formula; space group; theory; remark; result; experiment
CsBiGeS4; P21/c; vdW-DF3-opt2; -; "cell parameter a 6.554 angstrom; length of lattice vector b 6.819 angstrom; unit-cell edge length c 18.949 angstrom; crystallographic angle β 111.91 deg"; -
CsCuS6; P-1; RPBE; it relaxed far from the starting structure; "cell parameter a 8.273 angstrom; length of lattice vector b 12.331 angstrom; unit-cell edge length c 11.716 angstrom; angle between the b and c axes 74.90 deg; crystallographic angle β 81.18 deg; lattice angle γ 77.54 deg"; -
olivine cobalt orthosilicate; -; r2SCANh; -; "cell parameter a 10.224 angstrom; length of lattice vector b 5.983 angstrom; unit-cell edge length c 4.774 angstrom"; a = 10.3, b = 6.003, c = 4.782 Å (300 K, diffraction, on the paper's own axes)
PbCuAsS3; Pmn21; PBEsol; -; "cell parameter a 7.582 angstrom; length of lattice vector b 7.967 angstrom; unit-cell edge length c 8.699 angstrom"; a = 7.634 Å (X-ray back-reflection, on the paper's own axes)
Cr3B4; Immm; PBEsol; -; "cell parameter a 2.922 angstrom; length of lattice vector b 2.885 angstrom; unit-cell edge length c 12.933 angstrom"; a = 2.949, b = 2.992 Å (powder, X-ray diffraction, on the paper's own axes)
omeiite (OsAs2); -; vdW-DF2; -; "cell parameter a 5.612 angstrom; length of lattice vector b 6.445 angstrom; unit-cell edge length c 3.190 angstrom"; a = 5.412, b = 6.19, c = 3.013 Å (diffraction, on the paper's own axes)
RbPb2Cl5; P21/c; vdW-DF-cx; -; "cell parameter a 8.973 angstrom; length of lattice vector b 7.919 angstrom; unit-cell edge length c 12.454 angstrom; crystallographic angle β 90.15 deg"; -
orthorhombic strontium hafnate; Pnma; BEEF-vdW; -; "cell parameter a 5.858 angstrom; length of lattice vector b 8.246 angstrom; unit-cell edge length c 5.823 angstrom"; a = 4.069 Å (perovskite, pseudocubic cell, on the paper's own axes)
cubic strontium chloride; -; MS2; -; cell parameter a 6.979 angstrom; a = 6.98 Å (C1 (fluorite or antifluorite type))
beta-brass (CuZn); -; vdW-DF2; -; cell parameter a 3.070 angstrom; a = 2.94 Å (β-brass, CsCl type, 298 K)
pyrite cobalt disulfide; -; OFR2; -; cell parameter a 5.480 angstrom; a = 5.539 Å (cattierite (pyrite type))
SmPd2Al3; P6/mmm; OFR2; -; "cell parameter a 5.374 angstrom; unit-cell edge length c 4.206 angstrom"; a = 5.413, c = 4.2 Å (diffraction)
scandium chloride; R-3; revTPSS; it relaxed far from the starting structure; "cell parameter a 6.457 angstrom; unit-cell edge length c 22.094 angstrom"; a = 6.384, c = 17.78 Å (BiI3 type)
Be3Al2Si6O18 beryl; -; rVV10; -; "cell parameter a 9.322 angstrom; unit-cell edge length c 9.275 angstrom"; a = 9.208, c = 9.175 Å (beryl, synthetic)
TmZn; Pm-3m; revPBE; -; cell parameter a 3.553 angstrom; a = 3.51 Å
β-GaS; P63/mmc; BEEF-vdW; -; "cell parameter a 3.658 angstrom; unit-cell edge length c 16.465 angstrom"; a = 3.585 Å (GaS type)
A15 Nb3Au; -; PBE; -; cell parameter a 5.236 angstrom; a = 5.21 Å (A15)
FeAl2O4; Fd-3m; PBE0; -; cell parameter a 8.138 angstrom; a = 8.12 Å (H1_1 (spinel type), diffraction)
Sr3Cu2Sc2O5S2; I4/mmm; r2SCAN+rVV10; -; "cell parameter a 4.058 angstrom; unit-cell edge length c 25.732 angstrom"; a = 4.07, c = 26.02 Å (powder X-ray diffraction)
γ-tin nitride; -; B3LYP; -; cell parameter a 9.105 angstrom; a = 9.037 Å (γ, spinel)
SbF3; Ama2; r2SCAN; -; "cell parameter a 7.213 angstrom; length of lattice vector b 7.434 angstrom; unit-cell edge length c 4.897 angstrom"; a = 7.26, b = 7.46, c = 4.95 Å (diffraction, on the paper's own axes)
germanium; -; MS2; -; cell parameter a 5.638 angstrom; a = 5.66 Å (diamond)
CdI2-type manganese(II) iodide; -; BLYP; it relaxed far from the starting structure; "cell parameter a 4.280 angstrom; unit-cell edge length c 12.366 angstrom"; a = 4.16 Å
LaOs4Sb12; Im-3; r2SCAN+D3; -; cell parameter a 9.318 angstrom; a = 9.303 Å (filled skutterudite)
ferric selenite; P63/m; r2SCAN+D4; -; "cell parameter a 7.838 angstrom; unit-cell edge length c 7.330 angstrom"; a = 7.872, c = 7.326 Å (single crystal, single-crystal X-ray diffraction)
CsErZnTe3; Cmcm; PBE0; -; "cell parameter a 4.401 angstrom; length of lattice vector b 17.194 angstrom; unit-cell edge length c 11.626 angstrom"; a = 4.36, b = 16.706, c = 11.534 Å (153 K, diffraction, on the paper's own axes)
CsCl-type TlI; Pm-3m; HSEsol; -; cell parameter a 4.155 angstrom; a = 4.2 Å (cP2)
orthorhombic lanthanum indate; Pnma; PBE+D3; -; "cell parameter a 5.977 angstrom; length of lattice vector b 8.273 angstrom; unit-cell edge length c 5.736 angstrom"; a = 5.941, b = 8.219, c = 5.725 Å (orthorhombic perovskite, single crystal, Pnma setting, on the paper's own axes)
orthorhombic perovskite neodymium scandate; -; HSEsol; -; "cell parameter a 5.748 angstrom; length of lattice vector b 7.940 angstrom; unit-cell edge length c 5.528 angstrom"; a = 5.776, b = 8.003, c = 5.576 Å (orthorhombic perovskite, Pnma setting, powder X-ray diffraction, on the paper's own axes)
brownmillerite-type Sr2Co2O5; Ima2; AM05; -; "cell parameter a 15.891 angstrom; length of lattice vector b 5.381 angstrom; unit-cell edge length c 5.345 angstrom"; a = 15.778, b = 5.574, c = 5.47 Å (diffraction, on the paper's own axes)
LaOs2; P63/mmc; rVV10; -; "cell parameter a 5.436 angstrom; unit-cell edge length c 9.383 angstrom"; a = 5.419, c = 9.083 Å (MgZn2 type (C14))
FeTe2O5Br; P21/c; r2SCAN+U+rVV10; -; "cell parameter a 13.394 angstrom; length of lattice vector b 6.596 angstrom; unit-cell edge length c 14.221 angstrom; crystallographic angle β 108.27 deg"; -